DFT results

monoclinic AlGa₃N₂P₂ (Pm)
functional: DFT (r2SCAN)
hole effective mass mh* harmonically averaged over directions: 0.417 m₀
median of the energy distribution of optical transitions: 5.649 eV

BaOsSbO6 (P312)
functional: HSE12s
net magnetic moment μ: 0.33 μB/atom

rhombohedral Sn₃Si₂ (R-3m), biaxially strained by -2% in the (0001) plane
functional: DFT (PBEsol)
mean atomic volume: 27.6 A^3/atom

trigonal RuCoFeGe (P3m1), ordered P3m1 structure with 67% unlike-atom pairs
functional: DFT (PBEsol)
net magnetic moment μ: 1.16 μB/atom
measured: RuCoFeGe (F-43m): saturation moment per atom 1.25 μB (5 K, isothermal magnetisation)

orthorhombic Li₂GeS₃ (Imm2)
functional: MS-PBEl
hole effective mass mh* harmonically averaged over directions: 1.149 m₀

NbAu7 (Fm-3m)
functional: WC
remark: without LO-TO splitting
highest optical phonon frequency at Γ: 173 cm-1

hexagonal NbU₂ (P6/mmm)
functional: PET-OMat-S (machine-learned potential)
enthalpy of formation: 0.06 eV atom⁻¹

triclinic FeAuClBr₃ (P1)
functional: DFT (PBEsol)
theoretical density: 4.921 g/cm3
average nearest-neighbor distance: 2.305 Å
lattice constant a: 5.804 Å
lattice parameter b: 5.828 Å
c: 6.552 Å
average of the 4 shortest interatomic distances from the Au site: 2.780 Å

TiAg2Al (P4/mmm)
functional: hybrid DFT (HSE06)
minimum optical phonon frequency ω_min at the Γ point (imaginary modes negative): 85.82 cm-1

monoclinic Ca₄Sr₂SeTe₅ (C2/m), -2% [010] uniaxial strain
functional: DFT (r2SCAN)
mean atomic volume: 32.8 A^3/atom

tetragonal Hf₂LaNaO₆ (P4/mmm)
functional: HSEsol
computed bandgap: 5.02 eV

rhombohedral GeSi₇ (R-3m)
functional: DFT (r2SCAN)
enthalpy of formation: 0.01 eV atom⁻¹

orthorhombic MoHf₂As₆ (C222)
functional: DFT (r2SCAN)
theoretical density: 9.597 g/cm3
average nearest-neighbor distance: 2.722 Å
lattice constant a: 5.104 Å
lattice parameter b: 8.746 Å
c: 6.995 Å
average of the 12 shortest interatomic distances from the Hf site: 2.963 Å

trigonal BTe (P-3m1)
functional: SCAN+rVV10
median of the energy distribution of optical transitions: 4.881 eV

monoclinic AlGaIn₂Sb₂As₂ (Cm), -0.8% [001] uniaxial strain
functional: LAK
computed bandgap: 0.64 eV

monoclinic C₁₀Br₈N₂ (P2₁/c), at 2 gigapascals
functional: HSE06+D3(BJ)
remark: doubtful
hole effective mass mh* harmonically averaged over directions: 2.269 m₀

Cs4Mg2Cd2Sb3As (Fmm2), at 2 GPa
functional: MS-B86bl
hole effective mass mh* harmonically averaged over directions: 0.395 m₀

CeScNi2Bi2 (P-4m2)
functional: DFT (PBEsol)
net magnetic moment μ: 0.14 μB/atom

orthorhombic AlZr₃N (Cmcm), -1.5% [001] uniaxial strain
functional: DFT (r2SCAN)
mean atomic volume: 17.4 A^3/atom

tetragonal AlZn₂LiSe₄ (I-4)
functional: DFT (r2SCAN)
mean atomic volume: 22.7 A^3/atom

WMoO6 (R3m)
functional: DFT (LDA)
computed bandgap: 2.04 eV

tetragonal Ni₈MoV (P4/m), -0.8% [100] uniaxial strain
functional: DFT (PBEsol)
average DOS within approximately ±0.2 eV of the Fermi level: 1.185 states/eV per atom
strain energy: 0.460 meV/atom
uniaxial stress σ (positive in tension): -1.487 GPa

tetragonal HgPt₂Sc (P4/mmm)
functional: vdW-DF3-opt2
average DOS within approximately ±0.2 eV of the Fermi level: 0.505 states/eV per atom
mean Fermi speed: 4.951 10⁵ m/s

TaMoCo5Pt (P4/mmm)
functional: MACE-MPA-0 (machine-learned potential)
remark: without LO-TO splitting
highest optical phonon frequency at Γ: 248 cm-1

orthorhombic SbNO₂F₆ (Cmmm), at 8 gigapascals
functional: HSE06+D3
lattice constant a: 6.591 Å
c: 5.400 Å
theoretical density: 4.189 g/cm3
average nearest-neighbor distance: 1.651 Å
shortest Sb nearest-neighbour distance: 1.869 Å
maximum first-shell Sb–neighbour separation r_max: 1.886 Å
measured: SbNO2F6 (Cmmm): a = 6.812, b = 7.352, c = 5.566 Å (150 K, X-ray diffraction, on the paper's own axes)

hexagonal Al₂PtIrMg₄ (P-6m2), biaxially strained by -2% in the (0001) plane
functional: HSEsol
computed bandgap: 0.00 eV

simple cubic BiBaO₃, at 4 gigapascals
functional: PET-OMat-S (machine-learned potential)
mean atomic volume: 16.8 A^3/atom
measured: BiBaO3 (C2/m) at ambient pressure: volume 16.42 Å³/atom (diffraction)

MnCr (P4/nmm)
functional: DFT (PBEsol)
average DOS within approximately ±0.2 eV of the Fermi level: 1.285 states/eV per atom
mean Fermi speed: 2.469 10⁵ m/s

rhombohedral AgCo₄Ru₂ (R3m), using the Ru₂Co₄Cu cell parameters
functional: DFT (PBEsol)
net magnetic moment μ: 0.75 μB/atom

tetragonal NbHf₂ScO₈ (I-4m2), using the AlHf₂NbO₈ cell parameters
functional: DFT (r2SCAN)
computed Eg (direct): 3.377 eV

Al5Sb3Te3 (Pmm2), +1% biaxial strain in the (001) plane
functional: hybrid DFT (HSE06)
computed Eg (direct): 1.561 eV
strain energy: 1.332 meV/atom
mean biaxial stress (tension positive): 0.711 GPa

Cr3Si-type AlNb₃, -1.5% [001] uniaxial strain
functional: PET-MAD-S 1.6 (machine-learned potential)
mean atomic volume: 17.4 A^3/atom